First-principles data

PtSnBr4Cl2 (P1); rev-vdW-DF2; theoretical density 4.98 g/cm3
alpha-hafnium nitride bromide; DFT-PBE; V/N 24.2 Å3/atom; vs measured: volume = 21.12 Å³/atom (diffraction)
SrSmAl8 (C2/m, monoclinic); DFT-r2SCAN; V/N 21.1 Å3/atom
V<sub>5</sub>Ga<sub>3</sub> (I4/mcm); DFT-r2SCAN; theoretical density 6.82 g/cm3; cohesive energy per atom 4.27 eV/atom; density of states at the Fermi level 0.22 per eV per atom
wolframite-type gallium tantalate; a fit to the RPA's screening (on r²SCAN's bands); inverse range of the dielectric screening 1.48 Å⁻¹
NaSr<sub>2</sub>TcH<sub>6</sub> (Fm-3m); DFT-r2SCAN; computed lowest direct bandgap 1.90 eV
BaMg<sub>3</sub>SiN<sub>4</sub> (P-1); DFT-HSE06; computed band gap 3.16 eV; vs measured: band gap = 4.0 eV (approximate)
Mn<sub>6</sub>OsGe (Fm-3m); DFT-r2SCAN; V/N 13.9 Å3/atom
BaMg2P2 (I4/mmm); LAK; theoretical density 3.39 g/cm3; energy relative to competing phases 36 meV per atom
potassium chlorate (KClO<sub>3</sub>) (P6<sub>3</sub>mc); DFT-PBE; ΔE<sub>f</sub> -0.70 eV/atom; vs measured: KClO3 (P21/m): formation enthalpy = -397.73 kJ/mol (298.15 K)
alpha-tin selenide; DFT-PBE; magnetic moment 0.00 μB/atom
Mn<sub>2</sub>VO<sub>4</sub> (C2/c); DFT-r2SCAN (remark: the magnetic order is undecided); maximum local magnetic moment 3.92 μ_B; saturation magnetisation μ_0M_s 0.00 T; energy change from FM to the most stable non-FM ordering -46 meV per magnetic atom